RbNa8Ga3P6 (Pnma): theory against experiment

Volume: lab: 23.76 Å³/atom (200 K, diffraction) | calculated: r²SCAN 23.53 Å³/atom